r²SCAN gives a neutral Sn vacancy in Au5CuSn6 (R-3) (24-atom cell, from the pure elements) a formation enthalpy of 1.09 eV.
PBE+D3(BJ) predicts that ordered Zn0.5Hg0.5S (Cm, no. 8) (remark: doubtful: it includes the strain energy of another functional's geometry) has a ΔE_f of -0.54 eV per atom.
PBE gives the (100) surface plane of Pt2LaGeSi (P4/nmm, no. 129) (4.4 Å film) an average DOS within approximately ±0.2 eV of the Fermi level of 0.730 states/eV per atom.
PBEsol predicts that the (10-11) surface plane of CuNi2Co2 (R-3m, no. 166) (4.2 Å film) has an average nearest-neighbour interatomic distance of 2.334 Å, a distance between the top and bottom atomic planes of the slab of 3.321 Å and a shortest nearest-neighbor distance of 2.299 Å.
LDA gives Ru2TaSc (Fm-3m, no. 225) a DOS(E_F) of 0.115 states/eV per atom.
r²SCAN+rVV10 gives Al3NiPt (Cm, no. 8) (under -0.5% of biaxial strain in the (11-20) plane) an average DOS within approximately ±0.4 eV of the Fermi level of 0.218 states/eV per atom.
PET-MAD-S 1.6 (machine-learned potential) predicts that the (10-10) surface of Hf2TiC3 (P-3m1) (5.5 Å film) has a specific surface energy of 3.92 J m-2.
PBE gives Zr substituting for Ta (ZrTa) (3-fold site) in NbTa2N3 (P-6, no. 174) (8.33% Zr) an a-axis lattice constant of 5.243 Å, a c lattice constant of 2.927 Å, an average bond length at the dopant site (3 nearest neighbors) of 2.111 Å and a relative variation of the volume per atom of 0.476 %.
GLLB-SC predicts that the (110) surface of zinc-blende GaN (F-43m) (9.5 Å film) has a theoretical minimum direct band gap of 3.259 eV. When bulk GaN (zincblende, F-43m) is measured, the band gap is 3.28 eV.
LDA gives an atomically thin sheet of ordered TiNCl0.5Br0.5 (Pmm2, no. 25) (1 layer) (remark: doubtful) a valence band maximum below the vacuum level of 6.37 eV.
SevenNet-l3i5+D3(BJ) (machine-learned potential) gives Se substituting for S (site 2 of 3) in Li2CdSnS4 (Pmn21) (1 in 16) a substitution energy E_sub of 0.38 eV.
PBE gives a neutral O-site vacancy (VO) (site 2 of 3) in TiNaSi2O6 (C2/c, no. 15) (40-atom cell) a maximum atomic displacement in the host lattice of 0.220 Å.
PBE predicts that an atomically thin sheet of ordered Sn0.5Ge0.5Se (Pmc2_1, no. 26) (3 layers) (remark: doubtful) has a valence band maximum below the vacuum level of 4.73 eV.
PBE predicts that Cu substituting for Pt (CuPt) (11-fold site) in Al3Pt2Nb (Pmc2_1, no. 26) (1 in 8) has an average DOS within approximately ±0.4 eV of the Fermi level of 0.499 states/eV per atom.
PBE predicts that the (110) surface plane of tungsten digermanide (I4/mmm, no. 139) (7.0 Å film) has an average DOS within approximately ±0.2 eV of the Fermi level of 0.602 states/eV per atom.
SCAN predicts that Bi substituting for Ti in TiO2-II (Pbcn) (1 in 8) has a theoretical largest spacing between adjacent energy levels near the Fermi level of 1.382 eV and a theoretical highest occupied to lowest unoccupied eigenvalue gap of 0.000 eV. As measured, TiO2 (Pbcn) has an optical gap of 3.18 eV (nanostructure, roughly, taken as an indirect gap, at an unstated temperature, by EELS and diffuse reflectance, on a nanocrystalline powder).
PET-MAD-S 1.6+D3(BJ) (machine-learned potential) gives ordered Ga0.5Al0.5P0.5Sb0.5 (R3m, no. 160) a lowest optical phonon frequency at Γ (imaginary shown as negative) of 72.39 cm^-1.
PBEsol gives the (11-20) surface of TaNbN2 (P-6m2) (7.4 Å film) a work function φ of 3.79 eV.
PBE gives the (001) surface plane of hafnium(IV) telluride (Fd-3m, no. 227) (14.1 Å film) a work function φ of 4.98 eV.
PBEsol gives a neutral Te-on-Ge antisite (TeGe) in TaScGe2Te2 (P4mm, no. 99) (24-atom cell) an average outward displacement of the defect's nearest neighbors of 0.091 Å and a maximum atomic displacement in the host lattice of 0.172 Å.
PET-OMAD-S (machine-learned potential) gives ZnGeTe3 (Pm, no. 6) a cell volume per atom of 27.6 Å³ per atom.
r²SCAN predicts that the (110) surface plane of ordered Sc0.8In0.2N (I4/mmm, no. 139) (4.5 Å film) has an average nearest-neighbour interatomic distance of 2.155 Å, a distance between the top and bottom atomic planes of the slab of 2.397 Å and a shortest nearest-neighbor distance of 2.125 Å.
PBEsol gives TaNbP2 (Pc) (remark: doubtful) a Voigt–Reuss–Hill shear modulus of 126.3 GPa, a Young's modulus (Voigt–Reuss–Hill average) of 316.1 GPa, a ν_H of 0.251, a polycrystalline longitudinal sound velocity of 6.501 km/s, a transverse acoustic velocity v_T in polycrystalline form of 3.746 km/s and a Debye characteristic temperature from elastic data of 496.8 K.
PBE predicts that the (100) surface of In4S5Se (C2) (4.9 Å film) has an average nearest-neighbour interatomic distance of 2.594 Å, a distance between the top and bottom atomic planes of the slab of 3.314 Å and a shortest nearest-neighbor distance of 2.558 Å.